Computed values

Formula  Symmetry  System  Theory  Remark  Result  experimental value
orthorhombic Cu4CdHgCl8  Amm2  -  GFN1-xTB (tight binding)  -  volume 25 Å3/atom  -
In2AlP2As  P3m1  -  GGA-PBEsol  -  ΔHf -0.3 eV per atom  -
rhombohedral Mg3V2S8  R-3m  -  PET-OMAD-S (machine-learned potential)  -  volume 21 Å3/atom  -
In3AsSb2  P-3m1  P3m1 order with 33% unlike pairs  r²SCAN  doubtful: a label or description may not fit the structure that was computed  density of electronic states g(E) within roughly 0.4 eV on either side of the Fermi level 0.505 states/eV per atom; configurational energy relative to the ordered P-3m1 structure containing 33% unlike pairs -0.107 meV/atom  -
orthorhombic Mo2WCo5Ni4  Pmm2  at 6 GPa  r²SCAN  -  volume 11 Å3/atom  -
triclinic C4H5N3O2  P1  at 3 GPa  r²SCAN+D3(BJ)  -  a-axis lattice constant 3.528 Å; cell length b 5.441 Å; lattice parameter c 6.112 Å; mass per unit volume 1.853 g/cm^3; avg. NN distance rNN 1.169 Å; shortest bond length from H to its first coordination sphere 1.076 Å  C4H5N3O2 (P1): a = 3.898, b = 5.723, c = 6.267 Å (single crystal, 104.8 K, single-crystal X-ray diffraction, on the paper's own axes)
trigonal Mg2Y3Sn  P-3m1  +2.4% biaxial strain in the (0001) plane  r²SCAN  -  volume 28 Å3/atom  -
rhombohedral RbK4CuAs2  R-3m  -  HSE  -  computed band-gap energy 1.3 eV  -
tetragonal CaLa2Nb2O9  I4/mmm  -  r²SCAN  -  ΔHf -3.4 eV per atom  -
cubic Sr2UCdO6  Fm-3m  -  HSE  -  ΔHf -2.7 eV per atom  -
trigonal BaYCu2Pb2  P-3m1  -  PET-OMat-S (machine-learned potential)  -  Hill-averaged shear modulus GH 27.21 GPa; E_Hill 68.15 GPa; elastic tensor component C11 102.9 GPa; elastic tensor component C12 29.28 GPa; elastic tensor component C13 23.75 GPa; elastic tensor component C33 64.58 GPa  -
monoclinic C14H8O2  P2_1/c  at 1.5 GPa  PET-OMat-S+D3(BJ) (machine-learned potential)  doubtful: it relaxed to a cell whose proportions differ from the given one's by over 8%  volume 9 Å3/atom  C14H8O2 (P21/c) at ambient pressure: volume 9.93 Å³/atom (260 K, diffraction)